CaCo6Sb4 [P-6m2]
functional: DFT-r2SCAN
volume: 16.4 Å3/atom

monoclinic Al3 Ba1 Ge2 [C2/m, monoclinic]
functional: DFT-r2SCAN
volume: 23.5 Å3/atom

LaRhSbO6 [P312]
functional: DFT-r2SCAN
volume: 13.8 Å3/atom

tetragonal In6 Sc1 Y1 [P4/mmm, tetragonal]
functional: DFT-r2SCAN
volume: 23.6 Å3/atom

trigonal BaSi2 [P-3m1]
functional: DFT-r2SCAN
volume: 25.5 Å3/atom
measured: volume = 25.20 Å³/atom (diffraction)

monoclinic C2H6Te2 [C2/c, monoclinic]
functional: r2SCAN+rVV10
volume: 13.8 Å3/atom

tetragonal Ru4 Ti5 Zn1 [P4/mmm, tetragonal]
functional: DFT-r2SCAN
volume: 14.6 Å3/atom

orthorhombic Mg1 Sr1 Zn2 [Pnma, orthorhombic]
functional: DFT-r2SCAN
volume: 24.8 Å3/atom